DFT-PBEsol predicts that AgPd3Sc2 (P4mm, no. 99) (remark: without LO-TO splitting) has a highest phonon wavenumber at q = 0 (without LO–TO splitting) of 222 cm^-1.
r²SCAN+D3(BJ) gives C3H5N3O4 (Cc, no. 9) (3 GPa) (remark: without LO-TO splitting) a highest phonon wavenumber at q = 0 (without LO–TO splitting) of 3363 cm^-1. Experiment gives C3H5N3O4 (Cc) at ambient pressure a highest zone-centre phonon of 3142 cm⁻¹ (infrared).
MACE-MPA-0 (machine-learned potential) predicts that FeAl5V2 (P-4m2, no. 115) (remark: not the ground state; without LO-TO splitting) has a highest phonon wavenumber at q = 0 (without LO–TO splitting) of 351 cm^-1.
MACE-MPA-0 (machine-learned potential) predicts that ZnBa2SeO6 (Fm-3m, no. 225) (remark: without LO-TO splitting) has a highest phonon wavenumber at q = 0 (without LO–TO splitting) of 558 cm^-1.
DFT-r2SCAN predicts that Zn2MgO3 (P3m1, no. 156) (ε_[11-20] = +1.2%, uniaxial) (remark: without LO-TO splitting) has a highest phonon wavenumber at q = 0 (without LO–TO splitting) of 628 cm^-1.
PET-OMat-S (machine-learned potential) predicts that Nb2Ta5 (R-3m) (remark: without LO-TO splitting) has a highest phonon wavenumber at q = 0 (without LO–TO splitting) of 176 cm^-1.
DFT-PBEsol predicts that Nb2FeSr3O9 (P-3m1, no. 164) (remark: without LO-TO splitting) has a highest phonon wavenumber at q = 0 (without LO–TO splitting) of 791 cm^-1.
MACE-MPA-0 (machine-learned potential) gives CoIr4Mo3 (Cmm2, no. 35) (remark: without LO-TO splitting) a highest phonon wavenumber at q = 0 (without LO–TO splitting) of 171 cm^-1.
rVV10 gives C3H5N3O8 (Cmc21, no. 36) (remark: without LO-TO splitting) a highest phonon wavenumber at q = 0 (without LO–TO splitting) of 3083 cm^-1.
MACE-MPA-0 (machine-learned potential) predicts that Ni3Fe2Mn2 (Imm2, no. 44) (remark: without LO-TO splitting) has a highest phonon wavenumber at q = 0 (without LO–TO splitting) of 238 cm^-1.
MACE-MPA-0 (machine-learned potential) predicts that Sn6Se5S (P-62m, no. 189) (remark: without LO-TO splitting) has a highest phonon wavenumber at q = 0 (without LO–TO splitting) of 149 cm^-1.
DFT-PBEsol predicts that NbNaSe2 (P-6m2, no. 187) (remark: without LO-TO splitting) has a highest phonon wavenumber at q = 0 (without LO–TO splitting) of 314 cm^-1.
rVV10 predicts that C3H6N8O6 (P-1, no. 2) (remark: without LO-TO splitting) has a highest phonon wavenumber at q = 0 (without LO–TO splitting) of 3484 cm^-1.
MACE-MPA-0 (machine-learned potential) gives HfZrPt2Pd4 (P4/mmm) (remark: without LO-TO splitting) a highest phonon wavenumber at q = 0 (without LO–TO splitting) of 199 cm^-1.
DFT-r2SCAN gives HgAg2SiS3Se (Cm, no. 8) (remark: without LO-TO splitting) a highest phonon wavenumber at q = 0 (without LO–TO splitting) of 502 cm^-1.
SevenNet-l3i5 (machine-learned potential) predicts that In2CS (I-42d, no. 122) (remark: without LO-TO splitting) has a highest phonon wavenumber at q = 0 (without LO–TO splitting) of 626 cm^-1.
DFT-r2SCAN gives SnU (R-3m, no. 166) (+2.4% [0001] uniaxial strain, lateral dimensions fixed) (remark: doubtful; without LO-TO splitting) a highest phonon wavenumber at q = 0 (without LO–TO splitting) of 133 cm^-1.
DFT-PBEsol gives TiAu2F6 (P-31m, no. 162) (remark: without LO-TO splitting) a highest phonon wavenumber at q = 0 (without LO–TO splitting) of 586 cm^-1.
PET-OMAD-S (machine-learned potential) gives ordered Sn0.1Ge0.3Si0.6 (I-4m2, no. 119) (remark: without LO-TO splitting) a highest phonon wavenumber at q = 0 (without LO–TO splitting) of 461 cm^-1.
DFT-r2SCAN predicts that CuTi6P2 (P-62m, no. 189) (remark: without LO-TO splitting) has a highest phonon wavenumber at q = 0 (without LO–TO splitting) of 375 cm^-1.
r²SCAN+D3(BJ) gives C6H3I3 (P212121, no. 19) (1.5 GPa) (remark: without LO-TO splitting) a highest phonon wavenumber at q = 0 (without LO–TO splitting) of 3196 cm^-1.
PET-OMat-S (machine-learned potential) gives NbNi2Ag3Al2 (P3m1) (remark: without LO-TO splitting) a highest phonon wavenumber at q = 0 (without LO–TO splitting) of 295 cm^-1.
DFT-PBEsol gives SnCoIrSc (F-43m, no. 216) (remark: without LO-TO splitting) a highest phonon wavenumber at q = 0 (without LO–TO splitting) of 258 cm^-1.
DFT-r2SCAN predicts that Cd5Sr (F-43m, no. 216) (remark: without LO-TO splitting) has a highest phonon wavenumber at q = 0 (without LO–TO splitting) of 167 cm^-1.